First-principles data

Formula, Space group, System, measured, Method, Remark, Volume [Å^3/atom]
Hf2N2Se, P63/mmc, -, -, r²SCAN, -, 14.8
Ba4SbTe2I, I4/mmm, -, -, r²SCAN, -, 44.7
monoclinic Al₂In₄SbPAs₄, Cm, -, -, PBEsol, -, 26.7
orthorhombic HfZr₂Rh₃, Immm, under biaxial strain of -1% in the (001) plane, -, PBEsol, -, 17.4
Cs2PtIClBr2, Pm, -, -, r²SCAN+rVV10, -, 40.2
tetragonal Nb₃Au₂, I4/mmm, under biaxial strain of -0.5% in the (001) plane, unstrained Nb3Au2 (I4/mmm): volume 17.34 Å³/atom (diffraction), PBEsol, -, 17.2
tetragonal MnH₂, I4/mmm, at 10 GPa, -, MS-B86bl, not the ground state, 5.6
rhombohedral ScTi₂FeO₆, R3, -, -, r²SCAN, -, 10.7
cubic MgFe₃O₄, Pm-3m, parallel magnetic moments, -, SCAN+rVV10, -, 9.5
cubic KTaN₂, Fd-3m, -, -, HSE06, -, 21.5
monoclinic PtNiGe₂, Pm, under biaxial strain of -2.4% in the (100) plane, -, PBEsol, -, 14.4
triclinic C₁₇H₂₂B₁₀, P-1, -, "volume 9.63 Å³/atom (293 K, diffraction)", PET-OMAD-S+D3(BJ) (machine-learned potential), -, 8.7
monoclinic Ge₂BiSb₃Te₈, Pm, -, -, rev-vdW-DF2, -, 31.5
triclinic C₉H₅N, P-1, under biaxial strain of +0.75% in the (001) plane, "unstrained C9H5N (P-1): volume 11.57 Å³/atom (173 K, diffraction)", PET-OMAD-S+D3(BJ) (machine-learned potential), -, 10.5
cubic Cs₂NaZnF₆, Fm-3m, -, -, PET-OMAD-S (machine-learned potential), -, 16.2
tetragonal TiAuZn₂, P4/mmm, -, -, r²SCAN, -, 15.6
C10H8N2S, P-1, at 4.5 GPa, "C10H8N2S (P-1) at ambient pressure: volume 10.49 Å³/atom (120 K, diffraction)", r²SCAN+D3(BJ), -, 8.3
trigonal In₄Ga₂N₅As, P3m1, -, -, r²SCAN+rVV10, -, 15.9
tetragonal URuSb₂, P4/nmm, -, -, r²SCAN, doubtful, 22.9
cubic TiNb₁₅, Pm-3m, under biaxial strain of +0.8% in the (110) plane, -, r²SCAN+D3(BJ)-ATM, -, 17.8
YP, Cmcm, -, YP (Fm-3m): volume 22.69 Å³/atom (diffraction), rMS-RPBEl, -, 22.6
orthorhombic TaMoAsP, Imm2, +1.5% uniaxial strain parallel to [100], -, r²SCAN, -, 16.0
Mg2CdHg2Te5, C2221, -, -, r²SCAN, -, 34.7
rhombohedral Pt₂NiAl₃, R3m, -, -, PET-OMat-S (machine-learned potential), -, 16.8
CuAu-type NiPt, -, under biaxial strain of +2.4% in the (100) plane, -, r²SCAN, -, 13.5
Lu2Ni2O7, Fd-3m, -, -, r²SCAN, -, 10.3
Li7Mg5Ni4Ag2, Cm, -0.5% biaxial strain in the (001) plane, -, PBEsol, -, 14.7
orthorhombic Ta₂W₃Ge, Cmmm, -, -, BEEF-vdW, -, 16.6
L21 MnCo₂Si, -, under biaxial strain of -1% in the (111) plane, unstrained MnCo2Si (Fm-3m): volume 11.09 Å³/atom (diffraction), PBEsol, -, 10.6
VW7, P4/mmm, -, -, OFR2, -, 15.4
BaSr3O4, Pm-3m, -, -, MACE-MPA-0 (machine-learned potential), -, 18.7
InB3AsSb3, Amm2, -, -, r²SCAN, -, 20.8